Calculated properties

PET-OMAD-S (machine-learned potential) gives TlTeS (P21/c) a wavenumber of the lowest-lying optical phonon at the Brillouin zone centre (negative if imaginary) of 16.71 cm⁻¹.
MACE-MPA-0 (machine-learned potential) predicts that RuCo2Ir2ZnGa2 (P4mm, #99) has an atomic volume of 13.3 Å³/atom.
MACE-MPA-0 (machine-learned potential) gives Hf4Pd (I4/mmm, #139) a ΔEf of -0.29 eV atom⁻¹.
r2SCAN gives RhNi5Cu4 (P4/mmm) (remark: doubtful) a spin polarisation in the vicinity of the Fermi level of -55.81 %.
PBEsol predicts that Ag3Al4 (R-3m, #166) has a unit-cell edge length a of 2.940 Å, a unit-cell parameter c of 45.72 Å, a density of 6.280 g/cc and a nearest-neighbor distance averaged over all atoms of 2.719 Å.
PET-OMat-S (machine-learned potential) predicts that TiNi2Ga (P4/mmm, #123) has an atomic volume of 13.0 Å³/atom. Experimentally, TiNi2Ga (Fm-3m) has a volume of 12.71 Å³/atom (diffraction).
r2SCAN predicts that PbHg4Se2Te3 (I-4m2) has a theoretical minimum vertical band gap of 0.198 eV.
r2SCAN gives Cd4Hg2SeTe5 (Cm, #8) (under an applied pressure of 1 GPa) an atomic volume of 33.5 Å³/atom.
HSE06+D3 predicts that C8H6Te2 (P21/c, #14) has an atomic volume of 14.1 Å³/atom.
PET-OMat-S (machine-learned potential) predicts that TiNb2In (P42/mmc, #131) has a wavenumber of the lowest-lying optical phonon at the Brillouin zone centre (negative if imaginary) of 79.29 cm⁻¹.
PBEsol+DMFT gives Hf3Zr2VN6 (P3m1, #156) ((0001) in-plane biaxial strain of +1%) a largest paramagnetic-state d-shell local moment at long times of 1.036 Bohr magnetons, a largest unscreened (instantaneous) d-shell local moment of 1.979 Bohr magnetons and a m*/m_band of 1.621.
DD-r2SCANH predicts that C8H6BrN3O2 (P-1, #2) ((001) in-plane biaxial strain of +1.2%) has a theoretical minimum vertical band gap of 5.552 eV.
PET-OMAD-S (machine-learned potential) predicts that PbSnMgSe3 (I4mm) has an atomic volume of 25.4 Å³/atom.
r2SCAN gives ordered K2CuAs0.5Sb0.5 (Amm2, #38) (uniaxial strain ε = -2% along [100]) an electron band mass of 0.39 m_0.
PBEsol predicts that ZnMoN2 (P-6m2) has a theoretical VBM–CBM gap of 0.00 eV.
r2SCAN predicts that ordered SnS0.5Se0.25Te0.25 (R3m, #160) (remark: doubtful: the gap is so narrow that the bands may be inverted) has an electron band mass of 0.14 m_0.
PBEsol+SOC predicts that Lu2Mo2C3 (C2/m) (+0.75% biaxial strain in the (001) plane) has a density of electronic states g(E) within roughly 0.2 eV on either side of the Fermi level of 0.320 states/eV per atom.
OFR2 predicts that Ca2IrInO6 (C2/m, #12) has an atomic volume of 12.4 Å³/atom.
MACE-MPA-0 (machine-learned potential) gives K3Ba6Bi2SbO3 (C2/m, #12) an atomic volume of 32.1 Å³/atom.
PBEsol predicts that Pd5AuP (P4/mmm, #123) (remark: without LO-TO splitting) has a highest Γ-point phonon frequency of 338 cm⁻¹.
PBEsol gives Sn7S6Se (R-3, #148) ((11-20) in-plane biaxial strain of +2.25%) an atomic volume of 24.6 Å³/atom.
PBEsol predicts that TaRh2B4 (Immm, #71) has a wavenumber of the lowest-lying optical phonon at the Brillouin zone centre (negative if imaginary) of 116.4 cm⁻¹.
PET-OMat-S (machine-learned potential) predicts that Mg2Hg5S5Se2 (Cm, #8) has a Voigt–Reuss–Hill shear modulus of 16.02 GPa, a VRH Young's modulus of 43.23 GPa, a VRH Poisson's ratio of 0.349, a longitudinal sound speed in the polycrystalline material of 3.377 km s⁻¹, a transverse sound velocity vt of the polycrystalline aggregate of 1.626 km s⁻¹ and a ΘD (elastic) of 181.8 K.
r2SCAN predicts that Ag4Cu5Al3 (P3m1, #156) has a ΔEf of -0.02 eV atom⁻¹.
LDA gives C2H2N6O4 (P21/c) (at 4 GPa) (remark: doubtful) a directionally averaged hole effective mass (harmonic mean) of 5.403 m_0.
HSE06 gives Fe3Co4Si (I4/mmm) an atomic volume of 11.5 Å³/atom.
PET-MAD-S 1.6 (machine-learned potential) predicts that Rb2GeBr3Cl2I (P1, #1) has an atomic volume of 32.7 Å³/atom.
PBEsol predicts that YGa3 (I4/mmm, #139) has an atomic volume of 19.0 Å³/atom.
PBEsol gives BaBe2ZnB2O6F2 (P-3, #147) (under an applied pressure of 8 GPa) (remark: doubtful) a directionally averaged hole effective mass (harmonic mean) of 2.192 m_0.
MACE-MPA-0 (machine-learned potential) predicts that ordered Y2Se0.5Te2.5 (C2/m, #12) ((010) in-plane biaxial strain of +1.2%) has an energy relative to the unstrained structure of 1.932 meV per atom and a mean in-plane stress σ∥ (positive = tensile) of 0.731 GPa.
SevenNet-l3i5+D3(BJ) (machine-learned potential) predicts that BNH5Cl (Cmc21) has an atomic volume of 9.5 Å³/atom. When it is measured, the volume is 10.29 Å³/atom (150 K, diffraction).
MACE-MPA-0 (machine-learned potential) predicts that Fe5Pt2 (C2/m, #12) has a compression modulus of 196 GPa.